Computed values

formula	symmetry	system	method	remark	result	lab value
CuKH3	P6_3/mmc, hexagonal	-	PET-OMat-S (machine-learned potential)	without LO-TO splitting	ω_max(Γ) 1339 1/cm	-
cinnabar (HgS)	-	-	vdW-DF3-opt1	-	ΔHf -0.24 eV/atom	formation enthalpy -58.2 kJ/mol (α (cinnabar), 298 K)
PdSrO3	P6_3/mmc, hexagonal	on the lattice of BaPdO3	DFT (PBEsol)	-	mh* (harmonic average over directions) 2.204 m0	-
Pt7Co	I4/mmm, tetragonal	-	DFT-LDA	doubtful: it includes the strain energy of another functional's geometry	ΔHf -0.02 eV/atom	-
Al2Cu2SSe3	P1, triclinic	-	PET-OMat-S+D3(BJ) (machine-learned potential)	-	lowest zone-center optical phonon frequency (negative if imaginary) 46.41 1/cm	-
B20 MnSi	P2_13, cubic	+0.5% uniaxial strain along [001]	EV93	-	calculated bandgap 0.00 eV	unstrained MnSi (P213): band gap 0 eV (a metal, no gap)
Li5PSe	P4/mmm	-	MS2	-	calculated minimum direct band gap 2.557 eV	-
MgGeO3	P2_1/m, monoclinic	-	HSE06+D3	-	atomic volume 12.1 A^3/atom	MgGeO3 (C2/c): volume 10.88 Å³/atom (293 K, diffraction)
NiVPt2Ge2	P-4m2, tetragonal	-	DFT-LDA	-	magnetic moment per atom 0.21 Bohr magnetons per atom	-
Ca2ScAgS4	P2/m	-	HSE06 hybrid DFT	doubtful: it includes the strain energy of another functional's geometry	ΔHf -1.77 eV/atom	-
Ga2NiIr3	P-3m1, trigonal	-	r2SCAN meta-GGA	-	mass density 16.02 g/cm3; average nearest-neighbour interatomic distance 2.558 Å; lattice parameter along the a axis 4.231 Å; c-axis length 5.177 Å; mean Ir-site bond distance (CN = 14) 2.763 Å	-
Fe5Hf	F-43m, cubic	-1% biaxial strain in the (001) plane	HSE06 hybrid DFT	-	calculated bandgap 0.00 eV	-
Mg2Hg3ZnS6	P3m1	at 1 GPa	MACE-MPA-0+D3(BJ) (machine-learned potential)	-	atomic volume 23.3 A^3/atom	-
InNbHfC	P-3m1, trigonal	-	r2SCAN meta-GGA	-	electronic DOS in a window of about ±0.2 eV centered on the Fermi energy 0.282 states/eV per atom; modulus of rigidity (Hill average) 105.0 GPa; Young's modulus (Voigt–Reuss–Hill average) 256.5 GPa; elastic stiffness c11 302.8 GPa; elastic stiffness c12 76.25 GPa; elastic stiffness c13 87.20 GPa	-
Sc4Sr3O9	R3, rhombohedral	-	SevenNet-0+D3(BJ) (machine-learned potential)	-	ΔHf -3.39 eV/atom	-
ZrTeHI	R3m	-	r2SCAN+rVV10+SOC	-	ΔHf -1.06 eV/atom	-
Rh4Sb4SeS3	R3, rhombohedral	-	SCAN0	-	calculated minimum direct band gap 2.662 eV	-
In5IrYb	P4/mmm, tetragonal	-	DFT (PBEsol)	-	electronic DOS in a window of about ±0.2 eV centered on the Fermi energy 0.360 states/eV per atom	-
RaSnH6	R-3	-	HSE06 hybrid DFT	-	calculated minimum direct band gap 3.432 eV; modulus of rigidity (Hill average) 17.49 GPa; Young's modulus (Voigt–Reuss–Hill average) 42.66 GPa; elastic stiffness c11 51.96 GPa; elastic stiffness c12 7.48 GPa; elastic stiffness c13 3.01 GPa	-
Al2Ga2NP3	P3m1, trigonal	-	LAK	-	atomic volume 18.2 A^3/atom	-
SrBa3Ge2O6	P-3m1, trigonal	+1% biaxial strain in the (10-10) plane	HSE06 hybrid DFT	-	atomic volume 18.8 A^3/atom	-
WSr3O6	C2/m, monoclinic	-	r2SCAN meta-GGA	-	mh* (harmonic average over directions) 2.554 m0	-
Mg2Pb2P3As	C2	-	DFT (PBEsol)	-	calculated bandgap 0.25 eV	-
La2MgTe4	R-3m, rhombohedral	-	PET-MAD-S 1.6+D3(BJ) (machine-learned potential)	-	atomic volume 35.4 A^3/atom	-
PdZr2Si2	P4/mbm, tetragonal	-	r2SCAN meta-GGA	-	mass density 6.762 g/cm3; average nearest-neighbour interatomic distance 2.540 Å; lattice parameter along the a axis 6.461 Å; c-axis length 4.060 Å; mean Zr-site bond distance (CN = 15) 3.065 Å	-
MnBiCu2Se4	I-42m, tetragonal	on the lattice of Cu2InMnSe4	r2SCAN meta-GGA	-	magnetic moment per atom 0.50 Bohr magnetons per atom	-
GaCd2AgS4	Pmn2_1, orthorhombic	-4.5% biaxial strain in the (001) plane	TASK	-	conduction-band effective mass 0.21 m0	-
Hf3Mn2Pd	P4/mmm	-	DFT-LDA	-	electronic DOS in a window of about ±0.2 eV centered on the Fermi energy 0.553 states/eV per atom	-
AuCa2O2Cl	R-3m, rhombohedral	-	r2SCAN meta-GGA	-	ΔHf -2.36 eV/atom	-
ZrPt3Se5Te3	P3m1	+1.5% shear strain between [11-20] and [1-100]	HSE06 hybrid DFT	-	calculated bandgap 0.00 eV	-
C5H4N2O2	P21/m	at 2 GPa	rVV10	without LO-TO splitting	ω_max(Γ) 3215 1/cm	-
BaCsAs	P-62m, hexagonal	-	DFT (PBEsol)	without LO-TO splitting	ω_max(Γ) 149 1/cm	-